crystal  symmetry  theory  volume per atom [A^3/atom]  observed
rocksalt NaF  -  B3LYP  12.5  volume 12.44 Å³/atom (303 K, diffraction)
orpiment (As2S3)  P21/c  PET-OMat (a learned potential that was trained on PBE), at its own relaxed structure and not DFT's  29.9  volume 23.38 Å³/atom (diffraction)
filled skutterudite PrRu4P12  -  vdW-DF3-opt2  15.5  -
BaV<sub>2</sub>O<sub>5</sub>(SeO<sub>3</sub>)  Pnma  PBE  14.9  volume 14.02 Å³/atom (296 K, diffraction)
Fe<sub>2</sub>MnGa  Fm-3m  MS2  11.4  -
L21 Pd<sub>2</sub>HfAl  -  OFR2  16.0  -
K<sub>3</sub>Ta<sub>2</sub>AsSe<sub>11</sub>  Cc  LDA  25.5  volume 27.78 Å³/atom (diffraction)
Ni<sub>3</sub>(BO<sub>3</sub>)<sub>2</sub> kotoite  -  HSE06  9.1  volume 9.07 Å³/atom (diffraction)
orthorhombic perovskite LaGaO<sub>3</sub>  -  vdW-DF2  13.0  volume 11.78 Å³/atom (diffraction)
InBr3  C2/m  LAK  32.6  volume 30.33 Å³/atom (diffraction)
BaNd<sub>2</sub>Ti<sub>3</sub>O<sub>10</sub>  P2<sub>1</sub>/m  revPBE  13.7  volume 12.99 Å³/atom (diffraction)
melilite-type Sr<sub>2</sub>CdGe<sub>2</sub>OS<sub>6</sub>  -  r2SCAN+rVV10  23.9  -